When BaCuSeF (P4/nmm, no. 129) is calculated with HSE06 hybrid DFT, the calculated E_g^dir is 2.61 eV. As measured, it has a band gap of 3.0 eV (optical measurement). We ran LC-ωPBE on orthorhombic cesium lead bromide (Pnma, no. 62) (r2SCAN+rVV10 optimized structure) and found that its calculated E_g^dir is 6.86 eV. When BaSnS2 (P21/c, no. 14) (r2SCAN+rVV10 optimized structure) is calculated with evGW0, the calculated E_g^dir is 3.07 eV. Measurements on it find a band gap of 2.4 eV (monoclinic). We ran r2SCANh on CsCuS6 (P-1) and found that its calculated E_g^dir is 2.02 eV. As measured, CsCuS6 (P-1) has a band gap of 2.2 eV. When rhombohedral bismuth ferrite is calculated with HSEsol, the calculated E_g^dir is 3.44 eV. When half-Heusler zirconium nickel tin is calculated with r2SCAN+D4, the calculated E_g^dir is 1.16 eV. In experiments on it, the smallest direct gap is 1.0 eV (half-Heusler, single crystal, optical reflectivity with Kramers-Kronig analysis). We ran r2SCANh on DyNiSb (F-43m) (remark: 4f levels left out) and found that its calculated E_g^dir is 1.67 eV. We ran G0W0 from r2SCAN on orthorhombic lead(II) chloride (r2SCAN+rVV10 optimized structure) and found that its calculated E_g^dir is 5.76 eV. Measurements on it find a band gap of 4.88 eV (orthorhombic, 298 K).